Calculated properties

At the HSE03 level, substitutional Hf on the Mo site in β-MoGe2 in I4/mmm (substitution level 1/16) shows an electronic density of states near the Fermi level (within about 0.4 eV) of 0.214 states/eV per atom. At the vdW-DF-cx level, substitutional Hf on the Y site in CaYIn6 in P4/mmm (substitution level 1/4) shows an electronic density of states near the Fermi level (within about 0.4 eV) of 0.465 states/eV per atom. At the HSE level, substitutional Li on the Au site in Zr3Au in P4/mmm (substitution level 1/8) shows an electronic density of states near the Fermi level (within about 0.4 eV) of 0.675 states/eV per atom. At the HSE level, a neutral O vacancy (next to 1 Fe and 1 Ru) in Ba3RuFe2O9 in P-3m1 (simulation box of 30 atoms) shows an electronic density of states near the Fermi level (within about 0.4 eV) of 0.007 states/eV per atom, a net magnetic moment of the simulation cell (spin only) of 26 μ_B and a largest atomic spin magnetic moment of 4.157 μ_B. At the r²SCAN level, a neutral Sn vacancy (site 3 of 3) in Ag6Sn5 in C2/c (simulation box of 44 atoms) shows an electronic density of states near the Fermi level (within about 0.4 eV) of 0.352 states/eV per atom. At the HSE level, V5S8 in C2/m shows an electronic density of states near the Fermi level (within about 0.4 eV) of 0.127 states/eV per atom, a degree of spin polarisation around EF of -5.57 % and a largest atomic spin magnetic moment of 1.798 μ_B. In the lab, it shows an ordered moment of 1.5 μB (for V, neutron diffraction). According to r2SCAN+D3(BJ), a neutral Se vacancy (site 4 of 7) in Pt4SSe7 in P3m1 (36-atom cell) has an electronic density of states near the Fermi level (within about 0.4 eV) of 0.217 states/eV per atom. According to r²SCAN, substitutional Ru on the Cu site in Ba2CuO3 in Immm (substitution level 1/5) has an electronic density of states near the Fermi level (within about 0.4 eV) of 0.106 states/eV per atom, a degree of spin polarisation around EF of -1.09 %, a net magnetic moment of the simulation cell (spin only) of 4 μ_B and a largest atomic spin magnetic moment of 1.782 μ_B. At the vdW-DF3-opt1 level, substitutional Re on the Cu site in Au3Cu in Pm-3m (substitution level 1/8) shows an electronic density of states near the Fermi level (within about 0.4 eV) of 0.457 states/eV per atom. According to TM, CuTl2PbN6O12 in Fmmm has an electronic density of states near the Fermi level (within about 0.4 eV) of 0.229 states/eV per atom and a largest atomic spin magnetic moment of 0.002 μ_B. At the DFT-LDA level, a neutral Ga vacancy in Ti5GaSi2 in I4/mcm (32-atom cell) shows an electronic density of states near the Fermi level (within about 0.4 eV) of 1.193 states/eV per atom. According to HSE, W substituting for V in ZrVRh6 in P4/mmm (1 in 4) has an electronic density of states near the Fermi level (within about 0.4 eV) of 0.451 states/eV per atom. At the v2-sregTM level, substitutional Pb on the Al site (10-fold site) in Hf2TiRh2NiAl3 in Amm2 (substitution level 1/9) shows an electronic density of states near the Fermi level (within about 0.4 eV) of 0.473 states/eV per atom. At the r2SCAN-L level, ZrPt4Hg2Au2 in Imm2 shows an electronic density of states near the Fermi level (within about 0.4 eV) of 0.531 states/eV per atom. According to HSE, substitutional Y on the Ti site in δ′-Ti2N (substitution level 1/20) has an electronic density of states near the Fermi level (within about 0.4 eV) of 0.317 states/eV per atom. According to HSE, a neutral P vacancy (next to 3 Fe and 6 Mn) in hexagonal MnFeP in P-62m (simulation box of 27 atoms) has an electronic density of states near the Fermi level (within about 0.4 eV) of 0.223 states/eV per atom, a degree of spin polarisation around EF of 7.82 %, a net magnetic moment of the simulation cell (spin only) of 44.6 μ_B and a largest atomic spin magnetic moment of 3.647 μ_B.